With r²SCAN, we obtain for trigonal Ag1 La1 S1 Se1 in P3m1 (remark: without LO-TO splitting) a highest zone-center phonon of 296 cm-1. With optB86b-vdW, we obtain for SnPb4Se4Te in R3m (remark: doubtful: the gap is so narrow that the bands may be inverted) an electron effective mass of 0.11 m_e. With rSCAN, we obtain for trigonal B1 Ga1 N1 Sb1 in P3m1 ((0001) plane strained biaxially by +1.2%) a density of states within about 0.2 eV of the Fermi level of 0.117 states/eV per atom. With r²SCAN, we obtain for Co2AlGe2 in P-3m1 (+1% biaxial strain in the (0001) plane) (remark: without LO-TO splitting) a highest zone-center phonon of 346 cm-1. Calculations on cubic CsCdCl3 in Pm-3m (+3% biaxial strain in the (001) plane) with PBEsol+D3 yield an energy relative to the unstrained cell of 9.906 meV/atom and a mean in-plane stress, positive in tension of 1.970 GPa. With HSE, we obtain for tetragonal Cu1 Ga1 Mg4 in I422 ((100) plane strained biaxially by +3%) a density of states within about 0.2 eV of the Fermi level of 0.291 states/eV per atom, an energy relative to the unstrained cell of 4.368 meV/atom and a mean in-plane stress, positive in tension of 1.401 GPa. With AM05, we obtain for tetragonal Hf2 N4 Nb1 Zr1 in P4/mmm (remark: doubtful: it includes the strain energy of another functional's geometry) a formation energy of -1.65 eV/atom. Calculations on cubic Ba2 O6 Sb1 Zn1 in Fm3̄m (keeping the Ba₂MgSbO₆ lattice) with r2SCAN+D3(BJ) yield a density of states within about 0.2 eV of the Fermi level of 0.962 states/eV per atom. With GAM, we obtain for chalcopyrite silver indium diselenide in I4̄2d (-3% uniaxial strain parallel to [110]) a lowest optical phonon at the zone centre (negative if imaginary) of 30.70 cm⁻¹. Calculations on wurtzite boron phosphide in P6₃mc (-0.8% uniaxial strain parallel to [112̄0]) with r²SCAN (remark: without LO-TO splitting) yield a highest zone-center phonon of 827 cm-1. Measurements on unstrained BP (zinc blende, F-43m) find a highest zone-centre phonon of 794 cm⁻¹ (300 K, Raman scattering). Calculations on rhombohedral Br1 Cl1 Sr1 in R3̄m with r²SCAN yield a volume of 31.3 Å³/atom. With HSE, we obtain for NbMoSeTe3 in P3m1 a magnetic moment of 0.14 μB/atom.